When Heusler HfAu$_2$In is calculated with GGA-PBEsol, the average volume per atom is 19 Å^3/atom. In the lab, it shows a volume of 17.28 Å³/atom (diffraction). We ran r²SCAN on AlSbO4 (P21/c) and found that its average volume per atom is 10 Å^3/atom. We ran r²SCAN-L on ScZn$_2$Al$_3$ (#191) and found that its average volume per atom is 17 Å^3/atom. We ran r²SCAN+D3(BJ) on Zr$_3$S$_2$Se$_4$ (#146) and found that its average volume per atom is 25 Å^3/atom.